| Formula | Space group | System | observed | Functional | Remark | Result |
|---|---|---|---|---|---|---|
| CoNi3 | Pmmn | - | CoNi3 (alloy, Fm-3m): saturation moment per atom 0.9625 μB (magnetic induction) | DFT-LDA | - | magnetic moment 0.87 μB per atom |
| argyrodite Li6PSe5Cl | - | - | - | DFT-LDA | - | electron effective mass 0.28 electron masses |
| URhIn | P-62m | +1.5% biaxial strain in the (0001) plane, other dimensions held | - | DFT (PBEsol) | - | magnetic moment 0.64 μB per atom |
| Hf2V3Mo2 | R-3m | - | - | DFT (PBEsol) | without LO-TO splitting | highest zone-center phonon 225 cm⁻¹ |
| ScCoF6 | R-3 | on the lattice of TlCoF6 | - | DFT-LDA | - | spin polarisation near the Fermi level -99.99 %; largest spin moment on one atom 3.060 μB |
| Ta3NbW2C3 | P3m1 | P3m1 order with 12% unlike pairs | - | mBEEF | - | density of states within about 0.4 eV of the Fermi level 0.338 states/eV per atom |
| CaMgCoGa2 | P4/mmm | - | - | PBEsol+SOC | - | density of states within about 0.2 eV of the Fermi level 0.749 states/eV per atom; largest spin moment on one atom 0.137 μB; largest orbital moment on one atom, in size 0.009 μB |
| MgHg2Te3 | Imm2 | - | - | r2SCAN meta-GGA | - | hole mass (harmonic mean over directions) 0.160 m_e; shear modulus (Hill average) 13.68 GPa; Young's modulus (Hill average) 36.75 GPa; Poisson's ratio (Hill average) 0.343; longitudinal speed of sound in a polycrystal 2.991 km/s |